DFT results

When BaRaSr4S6 in C2/m is calculated with HSE06, the V/N is 29.7 Å^3/atom.
When TaNbRu3 intermetallic in Cmcm is calculated with HSE06, the V/N is 15.5 Å^3/atom.
When V2Ga intermetallic in I4/mmm is calculated with r2SCAN+D3(BJ), the V/N is 13.4 Å^3/atom.
When CdLaPt2Al2 intermetallic in P-3m1 is calculated with LDA, the V/N is 19.0 Å^3/atom.
We ran SOGGA on GaAlP2 in R-3m (+1% biaxial strain in the (0001) plane) and found that its V/N is 20.7 Å^3/atom.
When Ba2O6SbTl in I4/m is calculated with LDA, the V/N is 14.4 Å^3/atom.
When Pb3SeO4I2 in Amm2 is calculated with r²SCAN, the V/N is 22.2 Å^3/atom.
When LiNbO3-type zinc metastannate is calculated with SevenNet-l3i5 (machine-learned potential), the V/N is 11.7 Å^3/atom.
When Cd3SbClI2 in Pm is calculated with MACE-MPA-0 (machine-learned potential), the V/N is 40.5 Å^3/atom.
We ran LDA on diamond-cubic germanium in Fd-3m and found that its V/N is 22.3 Å^3/atom. In experiments on Ge (Fd-3m), the volume is 22.63 Å³/atom (diffraction).
We ran r2SCAN+D3(BJ)-ATM on silver scandium fluoride (Ag2ScF5) in Immm and found that its V/N is 14.2 Å^3/atom.
We ran PBEsol on HgO in I4/m and found that its V/N is 19.7 Å^3/atom. Measurements on HgO (Imm2) find a volume of 16.13 Å³/atom (diffraction).
When BaRh3Al2 intermetallic in P6/mmm is calculated with SOGGA, the V/N is 17.7 Å^3/atom.
When lithium nitrate in R-3c is calculated with HSEsol, the V/N is 9.3 Å^3/atom.
When strontium aluminum niobate in I4/m (uniaxially strained by +1.2% along [110]) is calculated with PBEsol, the V/N is 11.8 Å^3/atom.
When In5N2PAs2 in Cm is calculated with rev-vdW-DF2, the V/N is 22.7 Å^3/atom.
We ran r2SCAN+D3(BJ)-ATM+SOC on rubidium silver rhodium fluoride (RbAg2RhF6) in R-3 and found that its V/N is 16.3 Å^3/atom.
We ran GFN1-xTB (tight binding) on 2H-GeSi and found that its V/N is 23.2 Å^3/atom.
We ran LDA on Cd4SSe3 in Pm (-1.6% biaxial strain in the (001) plane) and found that its V/N is 26.1 Å^3/atom.
We ran PBEsol on strontium calcium bismuth oxide (SrCaBi2O6) in R3 (biaxially strained by -1.5% in the (10-10) plane) and found that its V/N is 14.9 Å^3/atom.
When rock-salt calcium oxide (biaxially strained by -2% in the (111) plane) is calculated with AM05, the V/N is 13.2 Å^3/atom. Experiment gives unstrained CaO (Fm-3m) a volume of 13.92 Å³/atom (298 K, diffraction).
We ran LDA on yttrium rhodium telluride (YRhTe) in F-43m and found that its V/N is 21.7 Å^3/atom.
When CdNa2STe in P3m1 is calculated with r²SCAN, the V/N is 26.4 Å^3/atom.
We ran MEAM (force field) on titanium nitride in P6_3/mmc (starting model isostructural with NiAs) and found that its V/N is 9.9 Å^3/atom. Experimentally, TiN (Fm-3m) has a volume of 9.51 Å³/atom (diffraction).
We ran PET-OMat-S (machine-learned potential) on barium strontium cadmium sulfide (Ba3SrCd2S6) in Cm and found that its V/N is 28.8 Å^3/atom.
We ran PBEsol on Sr3CaBr8 in I4/mmm and found that its V/N is 31.6 Å^3/atom.
We ran r²SCAN on HfAuCu4 intermetallic in F-43m and found that its V/N is 13.6 Å^3/atom.
We ran PET-OMat-S+D3(BJ) (machine-learned potential) on Cd3SeTe4Zn2 in I-4m2 and found that its V/N is 30.7 Å^3/atom.
When CdSSe2TeZn3 in Cm is calculated with r2SCANh, the V/N is 24.7 Å^3/atom.
When C2GeTi3 in P6_3/mmc is calculated with r²SCAN, the V/N is 12.3 Å^3/atom.
When V2ZnPd5 intermetallic in I4/mmm is calculated with SevenNet-l3i5 (machine-learned potential), the V/N is 14.7 Å^3/atom.
We ran HSEsol on copper zirconium telluride (Cu2ZrTe3) in C2/m (pressurized to 8 GPa) and found that its V/N is 21.6 Å^3/atom.